Calculated properties

KI (potassium iodide) (Fm-3m), external pressure of 3 GPa | HSE06@PBE | calculated E_g 5.37 eV [experiment: KI (rocksalt, Fm-3m) at ambient pressure: band gap 6.0 eV]
SrS (Fm-3m), on the lattice of BaS | GW (G0W0 from PBE) | calculated E_g 4.24 eV [experiment: unstrained SrS (Fm-3m): band gap 4.1 eV]
hcp yttrium (P6_3/mmc), external pressure of 4.5 GPa | r2SCAN | calculated E_g 0.00 eV [experiment: Y (α, P63/mmc) at ambient pressure: band gap 0 eV (a metal, no gap)]
blue gold (AuIn2), uniaxially strained by -1% along [110] | PBEsol | calculated E_g 0.00 eV [experiment: unstrained AuIn2 (Fm-3m): band gap 0 eV (a metal, no gap)]
antifluorite sodium selenide | HSE06+D3(BJ) | calculated E_g 3.03 eV
tetragonal lanthanum vanadate | PBE | calculated E_g 3.02 eV [experiment: LaVO4 (monoclinic monazite, P21/c): band gap 3.5 eV (powder)]
cubic gallium antimonide | PBEsol (remark: doubtful: the gap is so narrow that the bands may be crossed or inverted) | calculated E_g 0.02 eV [experiment: band gap 0.7 eV (sphalerite)]
SnSi3 (P3m1), -0.8% biaxial strain in the (0001) plane | PBE0 | calculated E_g 1.18 eV
K1 Te2 Y1 (R-3m), constrained to the KLaTe2 lattice | PBEsol | calculated E_g 1.50 eV
wurtzite boron nitride, external pressure of 4 GPa | GW (G0W0 from PBE) | calculated E_g 6.70 eV [experiment: BN (adamantine) at ambient pressure: band gap 6.5 eV (300 K)]
rock-salt magnesium sulfide | HSE06@PBE | calculated E_g 3.90 eV
HfB (hafnium monoboride) (Fm-3m), constrained to the HfC lattice | PBE | calculated E_g 0.00 eV [experiment: unstrained HfB (cubic, Fm-3m): band gap 0 eV (a metal, no gap)]
α-LiFeO2-type lithium indium oxide, +2% biaxial strain parallel to (001) | WC | calculated E_g 1.95 eV [experiment: unstrained LiInO2 (tetragonal, I41/amd): band gap 4.0 eV (powder, UV-vis diffuse reflectance)]
cubic trivanadium silicide, external pressure of 9 GPa | r2SCAN | calculated E_g 0.00 eV [experiment: V3Si (Pm-3n) at ambient pressure: band gap 0 eV (a metal, no gap)]
Ca1 Cd2 P2 (P-3m1), constrained to the CaZn2P2 lattice | HSE06@PBE | calculated E_g 1.76 eV
Li2CN2 (lithium cyanamide) (I4/mmm), -1.5% biaxial strain parallel to (001) | HSE06 | calculated E_g 4.98 eV